Computed values

When NiIrGe₂ in #11 is calculated with PET-OMat-S (machine-learned potential), the volume is 15 Å³/atom.
We ran PBEsol on ZnNi2O4 in Fd-3m (spins ferromagnetic) and found that its volume is 10 Å³/atom.
We ran r²SCAN on ordered Sn₀.₂₅Si₀.₇₅O₂ in #10 (P2/m order) and found that its volume is 9 Å³/atom.
We ran PET-MAD-S 1.6 (machine-learned potential) on Sr3Nb2S7 in C2/m (at 1.5 GPa) and found that its volume is 23 Å³/atom.
When MoW₃S₆Se₂ in #44 is calculated with GFN1-xTB (tight binding), the volume is 18 Å³/atom.
We ran rigid-ion Morse (force field) on K2NiF4-type distrontium stannate in #139 (+1% biaxial strain in the (001) plane) and found that its volume is 15 Å³/atom.
We ran PBE on Tb3NiAlS7 in P63 and found that its volume is 20 Å³/atom.
We ran PET-OMat-S (machine-learned potential) on PbPTe3 in P21/c and found that its volume is 33 Å³/atom.
When ordered Cd₀.₅Zn₀.₅S in #160 (-3% biaxial strain in the (0001) plane) is calculated with PET-OMAD-S (machine-learned potential), the volume is 21 Å³/atom.
When pyrophanite (manganese metatitanate) (-4.5% biaxial strain in the (0001) plane) is calculated with rigid-ion Morse (force field), the volume is 11 Å³/atom. As measured, unstrained MnTiO3 (R-3) has a volume of 10.89 Å³/atom (diffraction).
When ScAlGa2N4 in R3m is calculated with MACE-MPA-0 (machine-learned potential), the volume is 10 Å³/atom.
We ran PET-MAD-S 1.6+D3(BJ) (machine-learned potential) on Sn₃Ti₂S₁₀ in #12 (+0.75% uniaxial strain along [010]) and found that its volume is 22 Å³/atom.
We ran PBEsol on naquite (iron monosilicide) and found that its volume is 11 Å³/atom.
We ran GFN1-xTB (tight binding) on AlGa₄InN₆ in #8 and found that its volume is 13 Å³/atom.
We ran r2SCAN+D3(BJ) on PtS2 in P63/mmc and found that its volume is 18 Å³/atom. In the lab, PtS2 (P-3m1) shows a volume of 18.26 Å³/atom (diffraction).
When GaInB₂N₄ in #156 is calculated with PBE, the volume is 10 Å³/atom.
We ran PBE+U on NiInF₃ in #221 and found that its volume is 14 Å³/atom.
When Sn₂In₂Au in #41 is calculated with PBEsol, the volume is 24 Å³/atom.
We ran PBEsol on GeSi7 in R3m (-1.5% uniaxial strain along [0001]) and found that its volume is 20 Å³/atom.
When B2 RuZr (at 8 GPa) is calculated with PBE, the volume is 17 Å³/atom. Measurements on RuZr (Pm-3m) at ambient pressure find a volume of 17.21 Å³/atom (diffraction).
We ran rev-vdW-DF2 on W₃NbS₈ in #187 and found that its volume is 18 Å³/atom.
We ran MACE-MPA-0 (machine-learned potential) on Fe3CoNi8 in P2/m and found that its volume is 11 Å³/atom.
We ran PBE on Pt₂Co₃Mo₅ in #123 and found that its volume is 14 Å³/atom.
When CaMgAsBr in Pmm2 (at 2 GPa) is calculated with PBEsol+D3, the volume is 23 Å³/atom.
When Mo₃WS₃Se₅ in #156 (-1.2% biaxial strain in the (0001) plane) is calculated with PBE+D3(BJ), the volume is 18 Å³/atom.
When V₄TaHf in #166 (-1.5% biaxial strain in the (11-20) plane) is calculated with PBE, the volume is 16 Å³/atom.
We ran r²SCAN on 2H-SiC in P63mc and found that its volume is 10 Å³/atom. When it is measured, the volume is 10.34 Å³/atom (diffraction).
We ran GFN1-xTB (tight binding) on ordered Hf₀.₂₅Ti₀.₇₅O₂ in #6 (+1% biaxial strain in the (001) plane) (remark: doubtful: it relaxed to a cell whose proportions differ from the given one's by over 8%) and found that its volume is 16 Å³/atom.
When BiPtRhLi in #216 (at 3 GPa) is calculated with PBEsol, the volume is 16 Å³/atom.
We ran r²SCAN on TiZr₂Pb₃O₉ in #6 (+1.6% biaxial strain in the (010) plane) and found that its volume is 14 Å³/atom.
When Zn2SeTe in P3m1 (-3.6% uniaxial strain along [0001]) is calculated with PBE, the volume is 26 Å³/atom.
We ran PBE on SnCdSeTe in #123 and found that its volume is 28 Å³/atom.